With PET-OMAD-S (machine-learned potential), we obtain for ZnTe [I4/m] an atomic volume of 33.5 Å3/atom. In experiments on ZnTe (F-43m), the volume is 28.22 Å³/atom (diffraction). With MGGAC, we obtain for Pt<sub>4</sub>Ca<sub>5</sub> [C2/m] a calculated bandgap energy of 0.00 eV. Calculations on MnIn<sub>3</sub>Ca<sub>2</sub>S<sub>8</sub> [R-3m] with DFT-PBEsol yield a magnetic moment per atom of 0.29 μ_B/atom. With hybrid DFT (HSE06), we obtain for Eu2In6Cd [P-3m1] a near-Fermi-level density of states (DOS, window half-width ≈ 0.2 eV) of 0.378 states/eV per atom, a spin polarization around the Fermi energy of -6.60 % and a largest local spin magnetic moment μ<sub>spin</sub> of 7.061 Bohr magnetons. With hybrid DFT (HSE06), we obtain for RbNiSe2 [C2/c] a calculated bandgap energy of 0.00 eV. With EAM (force field), we obtain for Au2Pb [Fd-3m] a lowest Γ-point phonon frequency excluding acoustic modes (imaginary reported as negative) of 45.71 cm-1. Calculations on In<sub>2</sub>LuYO<sub>6</sub> [P-3m1] with MACE-MPA-0 (machine-learned potential) yield a C<sub>44</sub> of 70.08 GPa, a VRH Poisson's ratio of 0.329, a longitudinal wave velocity of the polycrystalline aggregate of 5.885 km/s, an aggregate shear-wave velocity V<sub>S</sub> of 2.974 km/s and a θ<sub>D</sub> from elastic constants of 409.1 K. Calculations on PdNiMg<sub>4</sub>Ge<sub>2</sub> [P-6m2] with DFT (r2SCAN) yield a near-Fermi-level density of states (DOS, window half-width ≈ 0.2 eV) of 0.285 states/eV per atom. Calculations on 1T-HfSe2 [P-3m1] (+3% uniaxial strain along [1-100]) with rev-vdW-DF2 yield an atomic volume of 25.3 Å3/atom. Calculations on LiSe [P6<sub>3</sub>/mmc] with DFT-PBEsol yield a Hill shear modulus of 7.87 GPa, a VRH-averaged elastic modulus E of 21.96 GPa, a C<sub>11</sub> of 44.64 GPa, a C<sub>12</sub> of 42.17 GPa, a C<sub>13</sub> of 9.88 GPa and a C<sub>33</sub> of 101.9 GPa. Calculations on CoPt2Ge4 [C2/m] with MACE-MPA-0 (machine-learned potential) yield a lowest Γ-point phonon frequency excluding acoustic modes (imaginary reported as negative) of 62.14 cm-1. Calculations on beryllia [P4<sub>2</sub>/mnm] (+3% biaxial strain parallel to (100), zero out-of-plane strain) with hybrid DFT (HSE06) yield a calculated bandgap energy of 8.60 eV. In the lab, unstrained BeO (P63mc) shows a band gap of 10.59 eV (ground-state structure, not zinc-blende).